Computed values

revTPSS predicts that the (11-20) facet of LiCoO2 (lithium cobaltate) (P6_3mc) (t_film = 5.7 Å) has an ionization potential of 4.68 eV. LDA predicts that a sheet of Ge2SSe (Pmc21) (1 layer) has an ionization potential of 5.25 eV. Experimentally, Ge2SSe (alloy, Pnma) has an ionisation energy of 5.6 eV (XPS). HSEsol predicts that the (111) surface of K2S (Fm-3m) (8.6 Å film) has an ionization potential of 3.90 eV. PBE predicts that the (10-10) surface of SnC (P63mc) (12.3 Å film, hydrogen-capped) has an ionization potential of 4.47 eV. vdW-DF-C09 predicts that a two-dimensional (2D) nanosheet of Na2H6SnO6 (R-3) (N = 2 layers) has an ionization potential of 5.81 eV. PBEsol predicts that the (100) facet of HgZn2SeTe2 (Imm2) (t_film = 8.6 Å) has an ionization potential of 5.20 eV. PBEsol gives the (100) facet of VNbO4 (Imm2) (t_film = 3.9 Å) an ionization potential of 3.98 eV. PBEsol predicts that the (11-20) facet of B2NP (R3m) (t_film = 7.2 Å) has an ionization potential of 5.06 eV. PBEsol predicts that the (100) facet of Li2MgZrO4 (I-4m2) (t_film = 6.3 Å) has an ionization potential of 5.15 eV. PBEsol+D3(BJ) predicts that the (11-20) facet of ordered In0.8Al0.2As (R3m) (t_film = 8.5 Å) has an ionization potential of 5.01 eV. LDA predicts that the (11-20) surface of MgCdTe2 (P3m1) (6.8 Å film) has an ionization potential of 5.79 eV. HSE06 predicts that a two-dimensional (2D) nanosheet of HfS2 (hafnium disulphide) (P6_3/mmc) (N = 4 layers) has an ionization potential of 6.94 eV. PBEsol+D3(BJ) predicts that the (11-20) facet of Sr2NI (strontium nitride iodide) (R-3m) (t_film = 7.9 Å) has an ionization potential of 2.47 eV. vdW-DF-cx predicts that the (110) facet of zinc-blende gallium(III) nitride (F-43m) (t_film = 4.8 Å) has an ionization potential of 5.67 eV. As measured, GaN (P63mc) has an ionisation energy of 7.5 eV (p-type; sum of electron affinity and band gap). r2SCAN+D3(BJ) predicts that the (100) facet of SrBiO2Cl (Cmcm) (t_film = 11.4 Å) has an ionization potential of 6.15 eV. LDA predicts that the (11-20) facet of SrTiNi2Sb2 (R3m) (t_film = 4.3 Å) has an ionization potential of 3.53 eV. LDA predicts that the (100) facet of ordered Y2Se0.5S0.5Te2 (Imm2) (t_film = 6.7 Å) has an ionization potential of 3.89 eV. TPSS gives the (10-10) facet of wurtzite aluminum nitride (P6_3mc) (t_film = 13.5 Å) an ionization potential of 5.63 eV. In experiments on AlN (P63mc), the ionisation energy is 9.5 eV (air-exposed epitaxial film, unchanged after sputter and anneal, synchrotron ARUPS). HSE06@PBE gives the (100) facet of ordered SrCaSi0.5Ge0.5 (Pmn2_1) (t_film = 9.8 Å) an ionization potential of 3.06 eV. MS2 gives a two-dimensional (2D) nanosheet of PtS2 (platinum(IV) sulfide) (P-3m1) (number of layers: 1) an ionization potential of 6.60 eV. HSEsol predicts that the (010) surface of In3GaN4 (Cm) (3.4 Å film) has an ionization potential of 6.11 eV. r2SCAN predicts that the (110) facet of thortveitite-type scandium disilicate (t_film = 15.2 Å) has an ionization potential of 7.52 eV. PBE predicts that the (11-20) facet of CdHg2STe2 (P3m1) (t_film = 6.8 Å) has an ionization potential of 5.26 eV. PBE predicts that the (010) facet of Sn2Sb2Se5 (Cm) (t_film = 8.9 Å) has an ionization potential of 4.65 eV.